According to GGA-PBEsol, Be3N2 (P63/mmc) has a mean atomic volume of 6.8 Å3/atom. As measured, Be3N2 (Ia-3) has a volume of 6.75 Å³/atom (diffraction).
At the r²SCAN+rVV10 level, Lu2N (P-3m1) shows a mean atomic volume of 18.7 Å3/atom.
According to r²SCAN+SOC, Zn4GaGe (Pmmm) has a mean atomic volume of 15.8 Å3/atom.
At the optPBE-vdW level, Ti6Zn4AlCd (C2/m) (remark: doubtful) shows a mean atomic volume of 16.3 Å3/atom.
At the LDA level, MgB2GeO6 (R-3) shows a mean atomic volume of 8.5 Å3/atom.
At the HSE06 level, Au3Sn2Pb (R32) shows a mean atomic volume of 23.9 Å3/atom.
At the SCAN+rVV10 level, SrHfNiAs2 (I-4m2) shows a mean atomic volume of 21.1 Å3/atom.
At the EAM (force field) level, NiCuAl2 (I-4m2) (remark: doubtful: it relaxed to a cell whose proportions differ from the given one's by over 8%) shows a mean atomic volume of 14.3 Å3/atom.
At the MACE-MPA-0 (machine-learned potential) level, InCoCu2Sn8 (I4/mmm) shows a mean atomic volume of 24.3 Å3/atom.
According to r²SCAN, In2Ga5AlP8 (P3m1) has a mean atomic volume of 21.6 Å3/atom.
According to PET-OMAD-S (machine-learned potential), MgHg3S2Te2 (R3m) has a mean atomic volume of 29.4 Å3/atom.
At the r²SCAN level, Sc2In2AlN5 (R3m) (under 2 GPa) shows a mean atomic volume of 11.2 Å3/atom.
At the GGA-PBEsol level, ZnCd2Se3 (P3m1) shows a mean atomic volume of 26.1 Å3/atom.
According to HSEsol, Nb4Ir4Ga2BiSb (I-4) has a mean atomic volume of 18.6 Å3/atom.
At the r²SCAN+rVV10 level, PdPtGe2S4Se2 (Cm) shows a mean atomic volume of 22.5 Å3/atom.
According to MS2, CdYZn4 (P6/mmm) has a mean atomic volume of 17.8 Å3/atom.